Computed values

Calculations on the Va_N^0 defect (site 6 of 6) in GaIn5N6 (space group P3m1) (calculated in a cell of 36 atoms) with DFT (PBE) yield a theoretical widest gap in the density of states around EF of 0.304 eV and a theoretical ε(lowest unoccupied) − ε(highest occupied) of 0.000 eV.
With DFT (PBE), we obtain for the (11-20) Ga2InPSb2 surface (space group P3m1) (6.5 Å thick film) a surface energy of 0.36 J/m².
With DFT (PBEsol), we obtain for the Va_Ge^0 defect in GeNiPdSi (space group P21/m) (calculated in a cell of 32 atoms) an average outward displacement of the defect's nearest neighbors of 0.009 Å and a largest displacement magnitude among host-lattice atoms of 0.093 Å.
With r2SCAN+rVV10, we obtain for the (010) surface of ZnSnAsP (space group Cc) (12.2 Å film) an ionization energy of 5.22 eV.
With r2SCAN meta-GGA, we obtain for the (010) cotunnite-type CaH2 surface (5.3 Å thick film) a surface energy of 0.75 J/m².
Calculations on the (110) surface of RuRhAl2 (space group P4/mmm) (8.4 Å film) with r2SCAN meta-GGA yield a workfunction of 4.72 eV.
With DFT-LDA, we obtain for ordered Sn0.5Ge0.5Al0.5In0.5O3 (space group R3) a directionally averaged hole effective mass (harmonic mean) of 1.526 m_e.
With AM05, we obtain for the (11-20) AgGe2InO6 surface (space group R-3) (10.4 Å thick film) an ionization energy of 6.78 eV.
With DFT (PBE), we obtain for B2NP (space group P4/mmm) a density ρ of 3.379 g/cm^3, a mean NN distance of 2.000 Å, a mean interatomic distance between phosphorus and its 6 nearest neighbouring atoms of 2.015 Å and a mean interatomic distance between nitrogen and its 6 nearest neighbouring atoms of 2.015 Å.
With DFT (PBEsol), we obtain for a (11-20)-oriented slab of Hg2Th (~7 Å thick, outermost Hg replaced by Zn) a mean NN distance of 2.837 Å, a z_max − z_min of the atomic positions of 4.652 Å and a minimum distance d_min from a substitution site to any atom in the rest of the slab of 2.780 Å.
Calculations on HfNi3 (space group R-3m) with r2SCAN meta-GGA yield a D(E) averaged from about 0.4 eV below to about 0.4 eV above EF of 0.256 states/eV per atom.
Experiment gives TiZrO4 (orthorhombic, Pbcn) a density of 5.06 g/cm³. With DFT (PBEsol), we obtain for TiZrO4 (space group P4/nbm) a density ρ of 5.419 g/cm^3, a mean NN distance of 1.913 Å, a unit-cell edge length a of 5.060 Å, a unit-cell parameter c of 4.861 Å and a mean interatomic distance between titanium and its 4 nearest neighbouring atoms of 1.859 Å.
Calculations on ordered Sn0.5Ge2Si0.5N4 (space group Pm) with PBEsol+D3 (remark: doubtful: it includes the strain energy of another functional's geometry) yield a heat of formation of -0.25 eV atom⁻¹.
Calculations on the P_Si defect (site 2 of 3) in ordered Ge0.7Si0.3 (space group R3m) (1 out of 12) with DFT (PBEsol) yield a theoretical ε(lowest unoccupied) − ε(highest occupied) of 0.000 eV.
Calculations on the (001) rocksalt CHf surface (16.1 Å thick film) with DFT-LDA yield a D(E) averaged from about 0.2 eV below to about 0.2 eV above EF of 0.133 states/eV per atom.
Calculations on the (100) ordered Si0.5Ge0.5 surface (space group Ama2) (slab thickness 9.8 Å, H-passivated) with r2SCAN meta-GGA yield a distance between the slab's top and bottom atomic planes, not counting H of 7.933 Å and a closest contact distance among atoms other than hydrogen of 2.346 Å.
Calculations on Li9BiSb2 (space group Immm) with SevenNet-l3i5+D3(BJ) (machine-learned potential) yield an atomic volume of 16.8 Å3/atom.
With HSEsol, we obtain for the (010) surface of Sb2SSeTe (space group P21/m) (4.1 Å film) a theoretical lowest direct bandgap of 2.436 eV.
In the lab, undoped Ca2N2Zn (crystalline Ca2N2Zn, I4/mmm) shows a band gap of 1.6 eV (powder). With DFT-LDA, we obtain for the Ca_i^0 defect in Ca2N2Zn (space group I4/mmm) (calculated in a cell of 25 atoms) a theoretical widest gap in the density of states around EF of 0.352 eV and a theoretical ε(lowest unoccupied) − ε(highest occupied) of 0.352 eV.
With PET-OMAD-S (machine-learned potential), we obtain for a two-dimensional crystal of Ga6SSe2Te3 a heat of formation of -0.41 eV atom⁻¹.
With rev-vdW-DF2, we obtain for a (001)-oriented slab of O3PdSr2 (~13 Å thick, outermost Sr replaced by Pb) a theoretical Eg of 0.00 eV.
With DFT (PBEsol), we obtain for the (11-20) AuSbTe2 surface (space group R3m) (4.2 Å thick film) a mean NN distance of 2.672 Å, a slab thickness between the outermost nuclei of 2.382 Å and a closest atom–atom distance of 2.621 Å.
In experiments on HfN (Fm-3m), the work function is 3.7 eV. With DFT (PBE), we obtain for the (001) B1 HfN surface (9.0 Å thick film) a workfunction of 2.05 eV.
With MS2, we obtain for the (10-10) ordered Sc0.5Al0.5N surface (space group R-3m) (5.3 Å thick film) an ionization energy of 4.48 eV.
Calculations on a sheet of PbSnNF (space group Pmm2) (3 layers) with rev-vdW-DF2 yield a D(E) averaged from about 0.2 eV below to about 0.2 eV above EF of 0.276 states/eV per atom.
With r2SCAN meta-GGA, we obtain for the Ti_W defect (site 2 of 2) in C5Mo2NbW2 (space group P3m1) (1 out of 8) a D(E) averaged from about 0.4 eV below to about 0.4 eV above EF of 0.366 states/eV per atom.
Calculations on the (010) surface of SnO2 (space group Pbca) (4.8 Å film) with rigid-ion Morse (force field) yield a surface energy of 2.21 J/m².
With DFT (PBE), we obtain for rutile VO2 (space group P42/mnm) a D(E) averaged from about 0.2 eV below to about 0.2 eV above EF of 0.482 states/eV per atom, a degree of spin polarisation around EF of 91.10 % and a max. atomic spin moment ms of 1.029 μ_B.
With PET-OMat-S (machine-learned potential), we obtain for B8As4BiSb3 (space group I-4m2) an atomic volume of 16.4 Å3/atom.
Calculations on the (001) α-cristobalite O2Si surface (space group P41212) (10.6 Å thick film) with DFT (PBEsol) yield a mean NN distance of 1.594 Å, a slab thickness between the outermost nuclei of 9.617 Å and a closest atom–atom distance of 1.519 Å.
With vdW-DF, we obtain for the (11-20) surface of WMoC (space group P3m1) (6.1 Å film) a D(E) averaged from about 0.2 eV below to about 0.2 eV above EF of 0.822 states/eV per atom.
Calculations on Ga substituting for W (next to 3 S and 3 Te) in W2S3Te (space group R3m) (1 in 8) with HSE06 hybrid DFT (remark: doubtful: the step to a band edge, which was taken from another method's bands, may not hold here) yield a theoretical ε(lowest unoccupied) − ε(highest occupied) of 0.000 eV.